First-principles data

Crystal  Space group  System  Method  Result  observed
MgCd2Sn  P4/mmm  -  DFT (PBEsol)  E_form -0.1 eV per atom  -
rubidium yttrium thallium sulfide RbY2TlS4  P-6m2  -  PBEsol+SOC  stiffness matrix element C13 29.26 GPa; stiffness matrix element C33 87.29 GPa; stiffness matrix element C44 26.12 GPa; Poisson's ratio νH in the Hill approximation 0.262; vL (polycrystal) 4.203 km/s; speed of sound (shear waves, polycrystal) 2.386 km/s  -
Pd  -  -  PET-OMAD-S (machine-learned potential)  volume per atom 15 Å³/atom  volume 14.75 Å³/atom (diffraction)
Pt5Pd intermetallic  Cmmm  +1.5% shear strain between [001] and [100]  r2SCAN meta-GGA  lowest ω_opt(Γ) (< 0 if imaginary) 100.3 cm^-1  -